First-principles data

Within PBEsol, ZrMoN in P31m is found to have a lowest zone-center optical phonon frequency (negative if imaginary) of 140.4 cm⁻¹, a 300 K lattice-scattering resistivity in the basal plane of 40.36 μΩ-cm, an e-ph resistivity at 300 K (I ∥ c) of 28.75 μΩ-cm, a dimensionless electron–phonon coupling λel-ph of 0.340 and a mean free path of electrons at 300 K of 5.401 nm.
Within MACE-MPA-0 (machine-learned potential), ordered Sc0.5Al0.5N in C2/m, #12 is found to have an E_f of -1.49 eV per atom.
In2Al3GaP4Sb2 in Cm, #8 was studied in HSE06, where its conduction-band effective mass equals 0.15 m_e.
In3Al4P4As3 in R3m was studied in HSE06, where its computed minimum direct band gap equals 1.496 eV and its reciprocal of the direction-averaged inverse hole effective mass equals 0.263 m_e.
Within r2SCAN, Ba2Cu3 in R-3m, #166 (remark: doubtful) is found to have a 300 K lattice-scattering resistivity in the basal plane of 36.36 μΩ-cm.
Within r2SCAN+D3(BJ), 3R-TaS2 in R3m (-1% biaxial strain in the (0001) plane) (remark: without LO-TO splitting) is found to have a highest-frequency Γ mode without LO–TO splitting of 410 cm⁻¹. In the lab, unstrained TaS2 (2H, P63/mmc) shows a highest zone-centre phonon of 404 cm⁻¹ (single crystal, 300 K, Raman spectroscopy).
Within RPA@r2SCAN, NiCuP2 in P-3m1, #164 is found to have an E_f of -0.14 eV per atom.
Within r2SCAN, SrCaIr2Fe2Sn4 in C222 (remark: not the ground state) is found to have a DOS within ~0.2 eV of EF of 0.524 states/eV per atom, a spin polarisation in the vicinity of the Fermi level of -1.39 % and a largest on-site spin moment of 3.062 Bohr magnetons.
Within HSE06, HfZrTi2Ni4Ge4 in Pm, #6 (+3.38% shear strain between [010] and [001]) is found to have an average nearest-neighbor distance ⟨dNN⟩ of 2.418 Å, a smallest first-neighbour distance of zirconium of 2.481 Å and a d_max from Zr to its first coordination shell of 2.534 Å.
Within PBEsol, RhPt5 in C2/m, #12 is found to have an E_f of 0.00 eV per atom.
LuMgNO in P4/mmm, #123 (+3% biaxial strain in the (110) plane, other dimensions held) was studied in PBEsol, where its strain energy Es equals 25.76 meV atom⁻¹ and its average in-plane normal stress (+ tensile, − compressive) equals 10.76 GPa.
TiAu4 in I4/m was studied in HISS, where its computed band-gap energy equals 0.00 eV.